Computed values

CMo2N3Nb2 (P3m1); DFT (PBEsol); a-axis length 2.880 Å; c-axis length 11.44 Å; ρ 8.727 g/cm3; average nearest-neighbor distance 2.165 Å
Ru2Rh intermetallic (Cmcm), -1.6% uniaxial strain along [100]; DFT (PBEsol); cell volume per atom 13.3 Å3/atom
CdF3H3Si (Pmmm); SevenNet-l3i5 (machine-learned potential); cell volume per atom 14.5 Å3/atom
Sr2TiSnO6 (strontium titanium tin oxide) (Pmm2), at 5 GPa; PW91; effective mass of electrons 0.84 m_0
Ge6Si5Sn (P3m1), +1.5% biaxial strain in the (0001) plane; r2SCAN meta-GGA; a-axis length 4.031 Å; c-axis length 19.68 Å; ρ 4.166 g/cm3; average nearest-neighbor distance 2.433 Å; minimum distance from Sn to its nearest neighbors 2.556 Å; longest center-to-vertex distance in the Sn coordination polyhedron 2.645 Å
Mo6NiS8 (R-3), at 8 GPa; DFT-LDA; D(E) averaged from about 0.4 eV below to about 0.4 eV above E_F 0.594 states/eV per atom; largest single-site spin moment (m_max) 0.000 μ_B
cassiterite (stannic oxide); DFT (PBE); cell volume per atom 12.6 Å3/atom [experiment: volume = 11.91 Å³/atom (diffraction)]
Al3As3In2Sb2 (R3m), at 2 GPa; r2SCAN meta-GGA (remark: doubtful: the gap is so narrow that the bands may be crossed or inverted); theoretical direct band gap 0.145 eV
GeO4Sn (P2/c), +1% biaxial strain in the (001) plane; PET-MAD-S 1.6 (machine-learned potential); total energy per atom referenced to zero strain 2.481 meV atom⁻¹; avg. in-plane stress (+ = tension) 3.686 GPa
FeNi2Ge (iron nickel germanide) (P4/mmm); DFT (PBEsol) (remark: not the ground state); D(E) averaged from about 0.2 eV below to about 0.2 eV above E_F 0.743 states/eV per atom; mean magnitude of the group velocity on the Fermi surface 2.068 10⁵ m/s; degree of spin polarisation around E_F -63.33 %; largest single-site spin moment (m_max) 2.052 μ_B
Pt3CuAl4 (R3); EAM (force field); cell volume per atom 14.9 Å3/atom
Na2LiS3 (sodium lithium sulfide) (Amm2), -1% biaxial strain in the (001) plane; DFT (PBEsol); theoretical bandgap 0.42 eV
Ba2TiPbO6 (barium titanium lead oxide) (P4/mmm), at 4 GPa; PET-OMat-S (machine-learned potential); cell volume per atom 14.3 Å3/atom
HfO8Si3 (P-4m2), at 12 GPa; RPBE; theoretical bandgap 4.06 eV
Mo3CrB3 (molybdenum chromium boride) (Cmcm); DFT (PBE); largest single-site spin moment (m_max) 0.000 μ_B
Ge5HfN8 (I-4); revTPSS (remark: doubtful); hole effective mass (harmonic mean over directions) 0.840 m_0